Formula & Symmetry & Case & experiment & Method & Remark & Result \\
\hline
(100)-oriented Hg$_{2}$MgSeTe$_{2}$ surface & I$\bar{4}$m2 & 6.9 Å thick film & - & PBE & - & electron affinity 4.33 eV \\
(001)-oriented PtGe$_{4}$ surface & P4/nbm & 9.7 Å thick film & - & rev-vdW-DF2 & - & density of states within about 0.2 eV of the Fermi level 0.324 states/eV per atom \\
B1 hafnium(III) nitride & - & neutral N self-interstitial (N$_{\mathrm{i}}$), 32-atom supercell, N-rich conditions & - & optB88-vdW & doubtful: it includes the strain energy of another functional's geometry & defect formation energy 1.83 eV \\
TaNbC2 & R-3m & (11-20) surface, 7.8 Å film & - & LDA & - & work function 4.21 eV \\
FeCoSi2 & P21 & (100) surface, 4.4 Å film & - & HSE03 & doubtful & work function 4.58 eV \\
TaNbO$_{5}$ & Pmc2$_{1}$ & - & - & r2SCAN & - & energy of mixing from Ta2O5 and Nb2O5 in the Pbam structure 1.440 meV/atom \\
(100)-oriented CaBe$_{2}$Ge$_{2}$ surface & P4/nmm & 6.1 Å thick film & - & PBE & - & surface energy 0.94 J/m2 \\
Cd3SeTe2 & Imm2 & (010) surface, 6.7 Å film & - & r2SCAN & - & surface energy 0.30 J/m2 \\
Ni2AlAs & Pmc21 & (010) surface, 5.7 Å film & - & PBE & - & mean distance to the nearest neighbour 2.357 Å; distance between the film's outermost nuclei 4.742 Å; shortest distance between two atoms 2.282 Å \\
(100)-oriented Li$_{2}$AgAlN$_{2}$ surface & Pmn2$_{1}$ & 4.8 Å thick film & - & HSE06@PBE & doubtful: the cells may differ in a second way, such as a distortion that only some of them made, so their differences needn't come from the stated change & calculated band gap 1.63 eV \\
barium calcium tungsten oxide & I4/m & K substituting for Ba (K$_{\mathrm{Ba}}$), 1/6 substitution & undoped Ba2CaWO6 (I4/m): optical gap 3.6 eV (at room temperature, from the onset of optical absorption) & r²SCAN+rVV10 & - & calculated widest gap near the Fermi level 3.285 eV; calculated gap between filled and empty levels 0.000 eV \\
Si3Ge3N8 & Pm & Al substituting for Ge (site 3 of 3), 8.33% Al & - & PBE+D3(BJ) & doubtful: the moment doesn't fit the electron count, so bands are partly filled on this k-mesh & calculated widest gap near the Fermi level 3.292 eV; calculated gap between filled and empty levels 0.000 eV \\
WMoCuAl$_{5}$ & P4/mmm & neutral Cu vacancy (V$_{\mathrm{Cu}}$), 32-atom host supercell, chemical potentials taken from the elemental phases & - & PBE & - & defect formation energy 1.35 eV \\
ordered CdS$_{0.5}$Se$_{0.5}$ & P3m1 & neutral Se vacancy (V$_{\mathrm{Se}}$) (site 2 of 2), 32-atom host supercell, chemical potentials taken from the elemental phases & - & PBE & doubtful: it includes the strain energy of another functional's geometry & defect formation energy 2.45 eV \\
(0001)-oriented AuAg$_{3}$ surface & P6$_{3}$/mmc & 9.4 Å thick film & - & LDA & doubtful: it includes the strain energy of another functional's geometry & surface energy 1.12 J/m2 \\
tetragonal hafnium(IV) oxide & - & Ta substituting for Hf (Ta$_{\mathrm{Hf}}$), 1/8 substitution & - & LDA & - & net spin moment of the cell 0.988 μB; largest spin moment on one atom 0.634 μB \\
ordered Sn$_{0.5}$Ge$_{2.5}$N$_{4}$ & R$\bar{3}$m & O substituting for N (O$_{\mathrm{N}}$) (next to 4 Ge), 1/16 substitution & - & PBE & - & lattice constant a 5.982 Å; lattice constant c 14.94 Å; mean distance from the doped site to its 4 nearest neighbours 2.130 Å; change in volume per atom 1.734 % \\
ordered LiTa$_{0.5}$Nb$_{0.5}$O$_{3}$ & R3 & - & - & WC & - & energy of formation -2.85 eV/atom \\
Ge2C3Si3 & P3m1 & - & - & GFN1-xTB (tight binding) & - & calculated band gap 0.00 eV \\
Ti2NbAl9 & C2/m & Hf substituting for Ti, 1 in 6 & - & PBEsol & - & density of states within about 0.4 eV of the Fermi level 0.340 states/eV per atom \\
GePb2 & I-4m2 & (100) surface, 7.0 Å film & - & PW91 & - & density of states within about 0.2 eV of the Fermi level 0.258 states/eV per atom \\
elemental ruthenium & - & slab cut parallel to the (111) plane, about 11 Å thick, with copper in place of the outermost ruthenium & - & r2SCAN & - & density of states within about 0.2 eV of the Fermi level 0.881 states/eV per atom \\
TaNbP4 & Cm & - & - & mBJ & - & calculated gap between filled and empty levels 0.000 eV \\
Bi$_{3}$SbSe$_{3}$Te$_{3}$ & - & As substituting for Se (As$_{\mathrm{Se}}$) (next to 3 Bi) in a sheet, 1/6 substitution & - & SevenNet-0 (machine-learned potential) & - & substitution energy 1.02 eV \\
ordered Ta$_{0.5}$Nb$_{0.5}$Te$_{2.5}$Se$_{1.5}$ & P1 & - & - & r2SCAN & - & density of states within about 0.4 eV of the Fermi level 0.292 states/eV per atom; energy of mixing from TaNbTe8 and TaNbSe8 in the P422 structure -2.121 meV/atom \\
(110)-oriented magnesium germanium diphosphide surface & I$\bar{4}$2d & 8.2 Å thick film & - & PBEsol & doubtful: it includes the strain energy of another functional's geometry & surface energy 0.79 J/m2 \\
NbWS$_{2}$Se$_{2}$ & P$\bar{6}$m2 & - & - & PBEsol & doubtful & density of states within about 0.4 eV of the Fermi level 0.395 states/eV per atom \\
BiGaO$_{3}$ & R3c & - & - & r²SCAN+rVV10 & - & energy of formation -1.73 eV/atom \\
Zr$_{3}$C$_{2}$N & P6$_{3}$22 & - & - & PBEsol & - & energy of formation -1.12 eV/atom \\
LaYTa$_{2}$O$_{8}$ & C2 & neutral Ta vacancy (V$_{\mathrm{Ta}}$) (site 1 of 2), supercell of 24 atoms & - & r2SCAN & - & net spin moment of the cell 1 μB; largest spin moment on one atom 0.300 μB \\
CuSe & Pmmn & - & - & r²SCAN+rVV10 & - & density of states within about 0.2 eV of the Fermi level 0.456 states/eV per atom; mean Fermi velocity 5.266 10⁵ m/s \\
HfNF & Pmn2$_{1}$ & - & - & PBE & - & bulk modulus 127 GPa \\